Computed values

r2SCAN run on FeCo2Ni in P4/mmm finished: cell volume per atom = 10.9 Å³ per atom
r2SCAN run on MnO5PbV in Pbam finished: modulus of rigidity (G) = 47 GPa, E = 124 GPa
r2SCAN+U run on brannerite-type cadmium metavanadate in C2/m, temperature: 300 finished: r²SCAN+U Boltzmann transport lattice thermal conductivity κ_lat along [001] at 300 K = 3.12 W/m·K
PBEsol run on O6Pt3Y in Cmmm finished: bulk modulus B = 214 GPa
HSE06 run on AgP3 in I-42d finished: calculated VBM–CBM gap = 1.22 eV
Meep, on r2SCAN+rVV10 run on AgBa12Rh5 in C2/m finished: extinction ratio of the wire-grid polarizer at 365 nm = 20.2 dB, TM transmittance of the wire grid at 365 nm = 64 %
r2SCAN run on C4CaY in I4_1/amd finished: difference in %R between polarizations (λ = 633 nm) = 8 points, mean imaginary relative permittivity ε″ due to interband transitions in the 800–2500 nm range = 15.4, volume-normalized absorption cross-section of a small spherical particle in water, averaged over λ = 700–1350 nm = 34.1 μm² per μm³, volume-normalized absorption cross-section of a small spherical particle in water, averaged over λ = 400–700 nm = 25.4 μm² per μm³
HSE06 run on Ga2GeN4Zn in I-42m finished: calculated smallest direct gap = 2.95 eV, calculated fundamental gap including spin–orbit effects = 2.95 eV [experiment: Ga2GeN4Zn (alloy, P63mc): band gap 3.02 eV]
Boltzmann equation in r2SCAN run on AgCdLiSe4Sn in I-4, temperature: 300 finished: isotropic average of the lattice thermal conductivity tensor at 300 K (Boltzmann transport, r2SCAN meta-GGA) = 1.48 W/m·K, lattice contribution to the thermal conductivity along the least conducting axis at 300 K, calculated by solving the BTE with the r²SCAN functional = 1.12 W/m·K, ratio of κL in the most conductive direction to that in the least conductive at 300 K (Boltzmann transport, r²SCAN) = 1.47, mean relative phonon linewidth at 300 K (r2SCAN) = 3.6 %, wave-like tunneling fraction of the lattice thermal conductivity at 300 K from the Boltzmann transport equation with r2SCAN = 6.00 %
r2SCAN run on Zr2(BO4)(PO4) in I-4m2, temperature: 300 finished: κL along c at 300 K (r2SCAN-BTE) = 19.11 W/m·K
r2SCAN with the coupling to phonons run on C2N2NbTi3 in P4/mmm, spin-orbit: if heavy finished: γ (r2SCAN, with SOC correction if any) = 11.12 mJ/(mol K²)
r2SCAN run on MgAs4 in P41212, (110) surface (remark: may be polar) finished: surface energy γ = 0.71 J m⁻²